Calculated properties

| Compound | Symmetry | Case | Method | Remark | Result | observed |
|---|---|---|---|---|---|---|
| chalcopyrite CdSnP2 | I-42d | Pt substituting for Sn, 1 in 8 | DFT (r2SCAN) | - | a-axis length 5.934 angstrom; unit cell dimension c 11.37 angstrom; ⟨d⟩ from the doped site to its 4 NNs 2.308 angstrom; volumetric strain based on volume per atom -1.943 % | - |
| Bi2Al4O9 | Pbam | - | hybrid DFT (HSE06) | - | a-axis length 7.740 angstrom; unit cell dimension b 8.120 angstrom; unit cell dimension c 5.697 angstrom | a = 7.713, b = 8.114, c = 5.691 Å (diffraction, on the paper's own axes) |
| Ta$_{7}$Rh$_{6}$ | R$\bar{3}$m, #166 | (10$\bar{1}$1) surface, 4.4 Å thick | DFT (PBEsol) | - | surface energy 2.92 J/m² | - |
| BaPt$_{2}$Zn$_{2}$ | I4/mmm, #139 | La$_{Ba}$ defect, 1 out of 5 | r2SCAN+SOC | - | DOS near E$_{F}$ (about ±0.4 eV) 0.391 states/eV per atom | - |
| Nb$_{3}$TeCl$_{7}$ | P$\bar{3}$m1, #164 | - | HSE06+D3(BJ) | - | computed lowest direct band-gap energy E$_{dir}$ 1.574 eV; m$_{h}$* (harmonic average over directions) 2.400 m0 | - |
| CdHg$_{6}$SeS$_{6}$ | Imm2, #44 | - | Stillinger-Weber (force field) | - | Debye temperature derived from elastic moduli 209.7 K | - |
| W4Mo4Cr | Fmmm | (010) surface, 14.0 Å film | DFT (r2SCAN) | - | DOS near E$_{F}$ (about ±0.2 eV) 0.636 states/eV per atom | - |
| Ga3Al3P2As4 | Pmm2 | - | SG4 | doubtful: it includes the strain energy of another functional's geometry | heat of formation -0.35 eV per atom | - |
| V$_{2}$MnPd$_{8}$ | - | (100)-oriented film, ~13 Å thick, indexed on the ordered crystal's axes, outermost Pd replaced by Ag | DFT (PBEsol) | doubtful | computed E$_{gap}$ 0.00 eV | - |
| ScAl$_{2}$ | P6$_{3}$/mmc, #194 | - | DFT (r2SCAN) | - | a-axis length 5.331 angstrom; unit cell dimension c 8.761 angstrom; density 3.047 g cm⁻³; average nearest-neighbor distance ⟨d$_{NN}$⟩ 2.787 angstrom; smallest interatomic separation 2.599 angstrom | ScAl2 (Fd-3m): density 3.017 g/cm³ (X-ray density) |
| CrHfCN | Cm, #8 | - | mBEEF | - | computed HOMO-LUMO gap 0.000 eV | - |
| KTlS | P2$_{1}$/m, #11 | - | SevenNet-0 (machine-learned potential) | - | incompressibility 12 GPa | - |
| NbPd$_{3}$ | P6$_{3}$/mmc, #194 | - | hybrid DFT (HSE06) | - | incompressibility 216 GPa | - |
| fergusonite LuNbO$_{4}$ | - | (110) surface, 9.3 Å thick | r2SCAN+D3(BJ) | - | ionization potential (IP) 5.75 eV | - |
| cubic perovskite BaNbO$_{3}$ | Pm$\bar{3}$m, #221 | N$_{O}$ defect, 1 out of 24 | DFT (r2SCAN) | - | a-axis length 4.100 angstrom; ⟨d⟩ from the doped site to its 2 NNs 1.979 angstrom; volumetric strain based on volume per atom 0.038 % | - |
| Ti4VGa5 | P4/mmm | (110) surface, 7.7 Å film | hybrid DFT (HSE06) | - | computed E$_{gap}$ 0.00 eV | - |
| FeCo$_{4}$Pd$_{2}$Pt$_{3}$ | Pmm2, #25 | - | DFT (PBEsol) | - | DOS near E$_{F}$ (about ±0.4 eV) 1.121 states/eV per atom; degree of spin polarisation around E$_{F}$ -59.08 %; largest single-site spin moment (m$_{max}$) 2.909 μ_B; mixing energy relative to FeCo$_{4}$Pt$_{5}$ and FeCo$_{4}$Pd$_{5}$ in the Pmmm structure -4.161 meV/atom | - |
| MnFe$_{2}$PdNi$_{2}$ | P4mm, #99 | (110) surface, 3.7 Å thick | hybrid DFT (HSE06) | doubtful | degree of spin polarisation around E$_{F}$ -9.09 % | - |
| In$_{2}$SeS$_{4}$ | C2/m, #12 | - | rev-vdW-DF2 | - | volume per atom 24.5 A^3/atom | - |
| NiBiTe | P3m1, #156 | (11$\bar{2}$0) surface, 12.0 Å thick | DFT (r2SCAN) | - | electron work function 4.64 eV | - |
| Ba$_{4}$TeI$_{4}$ | C2/m, #12 | - | WC | doubtful: it includes the strain energy of another functional's geometry | heat of formation -1.81 eV per atom | - |
| Ca$_{3}$PdIn$_{3}$Ge$_{2}$ | P31m, #157 | As$_{Ge}$ defect, 1 out of 6 | hybrid DFT (HSE06) | doubtful: the k-mesh, or the interpolation on it, may be too coarse | DOS near E$_{F}$ (about ±0.4 eV) 0.211 states/eV per atom | - |
| RuRhAlSi | F-43m | (110) surface, 6.2 Å film | HSE12s | - | DOS near E$_{F}$ (about ±0.2 eV) 0.376 states/eV per atom | - |
| Sr$_{5}$Ga$_{2}$Bi | Fmmm, #69 | Zn$_{Ga}$ defect, 1 out of 8 | PET-OMat-S (machine-learned potential) | - | energy of substitution 0.56 eV | - |
| MgSc$_{6}$Sn | P$\bar{6}$m2, #187 | - | HISS | - | computed E$_{gap}$ 0.00 eV | - |
| Ga$_{2}$AlSb$_{3}$ | Pmm2, #25 | Mg$_{Ga}$ defect (site 2 of 3), 6.25% Mg-doped | hybrid DFT (HSE06) | - | computed largest E$_{g}$ near the Fermi energy 0.924 eV; computed HOMO-LUMO gap 0.000 eV | - |
| La$_{2}$Pt$_{4}$CuSi$_{3}$ | C222, #21 | In$_{Si}$ defect (5-fold site), 1 out of 9 | DFT (PBEsol) | - | DOS near E$_{F}$ (about ±0.4 eV) 0.493 states/eV per atom | - |
| La$_{4}$H$_{11}$F | Cm, #8 | - | PET-MAD-S 1.6 (machine-learned potential) | - | incompressibility 63 GPa | - |
| Mg$_{3}$Cd$_{4}$S$_{6}$Se | Cm, #8 | neutral Vac$_{Cd}$ defect (site 4 of 4), supercell size: 28 atoms | DFT-LDA | doubtful: the moment doesn't fit the electron count, so bands are partly filled on this k-mesh | cell spin magnetic moment 1.446 μ_B; largest single-site spin moment (m$_{max}$) 0.246 μ_B | - |
| TaPd$_{6}$Al | P4/mmm, #123 | - | EAM (force field) | - | volume per atom 15.5 A^3/atom | - |
| SrAu$_{2}$AgZn$_{2}$ | P$\bar{3}$m1, #164 | (10$\bar{1}$0) surface, 3.9 Å thick | optB88-vdW | doubtful | DOS near E$_{F}$ (about ±0.2 eV) 0.244 states/eV per atom | - |
| K$_{2}$TeBr$_{6}$ | P2$_{1}$/c, #14 | - | evGW0@r2SCAN | - | computed largest E$_{g}$ near the Fermi energy 4.217 eV; computed HOMO-LUMO gap 4.217 eV | optical gap 2.17 eV (optical) |